DFT results

At the HSE06 hybrid DFT level, CsGaGeBrCl5 (P1) shows a calculated Eg^dir of 4.078 eV.
At the DFT (PBEsol) level, Sr2ZnTeO6 (C2/m) shows a mean high-frequency relative permittivity of 4.462 and a directionally averaged long-wavelength refractive index of 2.112.
At the HSE06+D3(BJ) level, 1T-NbTe2 (P-3m1) (-1.5% uniaxial strain along [1-100]) shows a D(E) averaged from about 0.2 eV below to about 0.2 eV above EF of 0.498 states/eV per atom, an avg. Fermi velocity vF of 5.889 10⁵ m/s, an E(ε) − E(0) of 1.613 meV per atom and a uniaxial stress (tension positive) of -1.608 GPa.
According to HSE12s, MgZnSi2O6 (I222) (remark: doubtful: it includes the strain energy of another functional's geometry) has a mixing energy relative to ZnSiO3 and MgSiO3 in the Ibam structure of -3.611 meV per atom.
At the DFT-LDA level, Ag2HgSnS2Se2 (Fmm2) shows an atomic volume of 24.9 A^3/atom.
According to r²SCAN+SOC, Mg2PbSiBi4 (I-4) has an atomic volume of 36.5 A^3/atom.
At the SCAN+rVV10 level, Ba2LaZrO6 (C2/m) (at 4 GPa) shows a D(E) averaged from about 0.2 eV below to about 0.2 eV above EF of 0.895 states/eV per atom.
At the MACE-MPA-0 (machine-learned potential) level, CdCo2P2 (I4/mmm) (-0.75% biaxial strain in the (100) plane) shows a minimum optical phonon frequency ω_min at the Γ point (imaginary modes negative) of 112.5 cm⁻¹.
At the DFT (PBEsol) level, CaAgZn2 (R3m) shows a resistivity ρ at 300 K of 15.8 μΩ-cm.
According to HSEsol, NbCu3 (I4/mmm) has a calculated energy gap of 0.00 eV.
According to PET-OMat-S (machine-learned potential), Pb5S4Te (R-3m) (-2% biaxial strain in the (11-20) plane) has an E(ε) − E(0) of 6.110 meV per atom and a mean in-plane stress σ∥ (positive = tensile) of -1.776 GPa.
According to rVV10, HfPt2SSe5 (P3m1) (remark: doubtful: the gap is so narrow that the bands may be crossed or inverted) has a calculated Eg^dir of 0.673 eV.
According to DFT (PBEsol), orthorhombic tridymite (SiO2) (C2221) (+1% biaxial strain in the (001) plane) has an atomic volume of 15.6 A^3/atom. When unstrained SiO2 (C2221) is measured, the volume is 15.08 Å³/atom (diffraction).
According to HSEsol, CrHfAs2 (P-3m1) (-2% biaxial strain in the (0001) plane) has a calculated energy gap of 0.00 eV.
At the DFT (PBEsol) level, NaLiSn2Cl6 (R3) shows an atomic volume of 26.1 A^3/atom.
According to PET-OMat-S (machine-learned potential), PbCd4S3Se2 (C2/m) has a minimum optical phonon frequency ω_min at the Γ point (imaginary modes negative) of 29.16 cm⁻¹.
At the r2SCAN meta-GGA level, Sn2TaNbO7 (Cm) shows an atomic volume of 14.1 A^3/atom.
According to MS0, RbKLiBi (P21/m) has a hole effective mass (harmonic mean over directions) of 2.334 m_0 and a mixing energy relative to Rb2LiBi and K2LiBi in the Cmcm structure of 0.423 meV per atom.
According to r2SCAN meta-GGA, MnRuNiAl (F-43m) has a minimum optical phonon frequency ω_min at the Γ point (imaginary modes negative) of 213.6 cm⁻¹.
According to r2SCAN meta-GGA, Ta5W (C2/m) has a mean nearest-neighbour (NN) distance of tantalum for a coordination number of 8 of 2.851 Å.
At the DFT (PBEsol) level, α-Ti (P63/mmc) (-2.4% uniaxial strain along [1-100], other dimensions held) shows a calculated energy gap of 0.00 eV. Experimentally, unstrained Ti (P63/mmc) has a band gap of 0 eV (a metal, no gap).
According to r2SCAN meta-GGA, ScTlSe2 (P63/mmc) has a hole effective mass (harmonic mean over directions) of 0.269 m_0.
According to DFT (PBEsol), Rb4RuO4 (C2/m) has a K0 of 29 GPa.
At the OFR2 level, Ti2V (P-3m1) shows an E_f of 0.12 eV per atom.